1. Pt4ZnAl3 (I4/mmm), (100) surface, 6.0 Å film: HSE06 computed band gap 0.00 eV
2. (100)-oriented tetragonal Ba2O surface (P4/nmm), film thickness 7.6 Å: MS-PBEl computed band gap 0.00 eV
3. YTaO4 (I41md), (110) surface, 12.2 Å film: GW (G₀W₀@PBEsol) computed band gap 5.65 eV [observed: YTaO4 (P2/c): optical gap = 5.1 eV (at an unstated temperature, from absorption and luminescence, on a powder)]
4. Ti3Cu (P4/mmm), (110) surface, 6.1 Å film: SOGGA computed band gap 0.00 eV
5. tetragonal CsAuBr3 perovskite (I4/mmm), (100) surface, 11.5 Å film: PBEsol computed band gap 0.73 eV [observed: bulk CsAuBr3 (distorted perovskite, I4/mmm): optical gap = 1.6 eV (optical reflectivity)]
6. LaYPo2 (P4/mmm): HISS computed band gap 0.00 eV
7. (010)-oriented monoclinic Ag2Cr2SiS6 surface (C2/m), film thickness 10.2 Å: HSE12 (remark: not the ground state) computed band gap 2.02 eV
8. MgScPt (Pnma), (001) surface, 4.1 Å film: HISS computed band gap 0.00 eV